Zr2GaS4 (zirconium gallium sulfide) in No. 10 was studied in optB86b-vdW, where its enthalpy of formation equals -1.45 eV per atom. Within SOGGA, AgHg2GaSe4 (silver mercury gallium selenide) in No. 121 is found to have an enthalpy of formation of -0.28 eV per atom. ZrWAlC (zirconium tungsten aluminum carbide) in No. 164 was studied in DFT-LDA, where its enthalpy of formation equals -0.36 eV per atom. ScTlCl2F4 in No. 12 was studied in r2SCAN meta-GGA, where its enthalpy of formation equals -2.61 eV per atom. AlGa5As2Sb4 in No. 156 was studied in r2SCAN meta-GGA, where its enthalpy of formation equals -0.28 eV per atom. Pt3Mg intermetallic in No. 65 was studied in PET-OMat-S (machine-learned potential), where its enthalpy of formation equals -0.54 eV per atom. In the lab, Pt3Mg (Pm-3m) shows a formation enthalpy of -178 kJ/mol (powder, 298 K, solution calorimetry in tin). Within WC, K3RbBeAs2 (potassium rubidium beryllium arsenide) in No. 160 (remark: doubtful: it includes the strain energy of another functional's geometry) is found to have an enthalpy of formation of -0.39 eV per atom. Within optB88-vdW, Hf2Co intermetallic in No. 164 is found to have an enthalpy of formation of -0.07 eV per atom. Sc5FeTe6 (scandium iron telluride) in No. 162 was studied in DFT (PBEsol), where its enthalpy of formation equals -1.00 eV per atom. Within SevenNet-0 (machine-learned potential), Mg2Pd3As in R-3m is found to have an enthalpy of formation of -0.61 eV per atom. Within SCAN, Ti4Ru in R-3m (remark: doubtful: it includes the strain energy of another functional's geometry) is found to have an enthalpy of formation of -0.40 eV per atom. Ni3Sn intermetallic in No. 139 was studied in RPA@r²SCAN, where its enthalpy of formation equals -0.18 eV per atom. Measurements on Ni3Sn (P63/mmc) find a formation enthalpy of -93.8 kJ/mol. Sc3Zn2Ga in P-3m1 was studied in PET-OMat-S (machine-learned potential), where its enthalpy of formation equals -0.47 eV per atom. Within r²SCAN+SOC, Ca2AuGa3 in Cm is found to have an enthalpy of formation of -0.69 eV per atom. Within DFT (PBEsol), Al6PAs2Sb3 in No. 156 is found to have an enthalpy of formation of -0.23 eV per atom. Within DFT (PBEsol), Cu5AuAs2 (copper gold arsenide) in No. 139 is found to have an enthalpy of formation of 0.57 eV per atom. Within SOGGA, CrMn2Ga in Fm-3m (remark: doubtful) is found to have an enthalpy of formation of -0.10 eV per atom. ScGa2N3 in Immm was studied in RPA@r²SCAN, where its enthalpy of formation equals -0.78 eV per atom. LaAgPt2In2 intermetallic in No. 66 was studied in r2SCAN meta-GGA, where its enthalpy of formation equals -0.58 eV per atom. Within r²SCAN+rVV10, Sn3Te2I2 in No. 12 is found to have an enthalpy of formation of -0.48 eV per atom. Within r2SCAN meta-GGA, ordered HfTe0.5Se0.5 in No. 74 (remark: doubtful: it includes the strain energy of another functional's geometry) is found to have an enthalpy of formation of -0.97 eV per atom. Within PBEsol+D3(BJ), Na2Li2SrP2 (sodium lithium strontium phosphide) in No. 166 (remark: doubtful: it includes the strain energy of another functional's geometry) is found to have an enthalpy of formation of -0.76 eV per atom. GaAl3As2Sb2 in P3m1 was studied in HSE06 hybrid DFT, where its enthalpy of formation equals -0.37 eV per atom. CsLuGaF7 (cesium lutetium gallium fluoride) in No. 38 was studied in DFT-LDA (remark: doubtful: it includes the strain energy of another functional's geometry), where its enthalpy of formation equals -3.40 eV per atom. NaMgTlF4 (sodium magnesium thallium fluoride) in No. 107 was studied in r2SCAN meta-GGA, where its enthalpy of formation equals -2.98 eV per atom. Within HSE06 hybrid DFT, MgZnGe2As4 in Pc is found to have an enthalpy of formation of -0.28 eV per atom. ordered Ni2Ge0.5Si0.5 in No. 123 was studied in DFT-LDA, where its enthalpy of formation equals -0.27 eV per atom. Au3Sn2In in P-6m2 was studied in DFT (PBEsol), where its enthalpy of formation equals 0.02 eV per atom. ScGeTe3 in P-31m was studied in HSE06+D3(BJ), where its enthalpy of formation equals -0.79 eV per atom. Within r²SCAN+SOC, Nb3Ru4Ir intermetallic in No. 139 is found to have an enthalpy of formation of -0.20 eV per atom. Within PET-MAD-S 1.6 (machine-learned potential), Cs2Na3LiF6 (cesium sodium lithium fluoride) in No. 5 is found to have an enthalpy of formation of -2.94 eV per atom. Al3GaPN3 in No. 6 was studied in DFT (PBEsol), where its enthalpy of formation equals -0.91 eV per atom.